First-principles data

Crystal; Space group; System; lab value; Functional; Remark; Result
Al2BiSbTe4; P2/m, No. 10; -; -; HSE06 hybrid DFT; doubtful: it includes the strain energy of another functional's geometry; heat of formation -0.10 eV/atom
3R-WSe2; -; -; WSe2 (P63/mmc): volume = 20.26 Å³/atom (diffraction); rVV10; -; cell volume per atom 21.4 Å3/atom
CaZrIr2; P4/mmm, No. 123; -1.5% biaxial strain in the (001) plane; -; r2SCAN+SOC; -; cell volume per atom 18.5 Å3/atom
PtAl5; P-3m1, No. 164; -; -; vdW-DF-cx; -; cell volume per atom 16.0 Å3/atom
CaMg2Ga2N4; Cm; on the lattice of CaMg2Al2N4; -; HSEsol; -; calculated band-gap energy 3.06 eV
IrPtO4; Cmmm, No. 65; -; -; r2SCAN-L; doubtful: the cells may be in different spin or electronic states, so their differences needn't come from the stated change; density of states within about 0.4 eV of the Fermi energy 0.560 states/eV per atom
InGa2B2As5; R3m, No. 160; -; -; r2SCAN+D3(BJ); -; cell volume per atom 19.9 Å3/atom
anatase HfO2; -; at 3 GPa; HfO2 (P21/c) at ambient pressure: volume = 11.53 Å³/atom (diffraction); DFT (PBEsol); -; cell volume per atom 13.6 Å3/atom
Ni3In2Ge; P6/mmm; -1.6% biaxial strain in the (11-20) plane; -; PET-MAD-S 1.6 (machine-learned potential); without LO-TO splitting; highest-frequency Γ mode without LO–TO splitting 302 cm⁻¹
Rb2AgAsF6; Fm-3m, No. 225; -; -; N12; -; cell volume per atom 17.3 Å3/atom
SrPtO3; Cmcm, No. 63; -; -; DFT (PBEsol); -; effective mass of electrons 1.24 m_0
AgF2; P21/c, No. 14; -; AgF2 (orthorhombic, Pbca): density = 5.942 g/cm³; DFT (PBEsol); -; "cell parameter a 3.623 angstrom; cell length b 5.107 angstrom; unit-cell parameter c 5.842 angstrom; mass per unit volume 5.399 g/cm3; mean NN distance 2.074 angstrom; lattice parameter β (conventional cell) 123.9 degrees"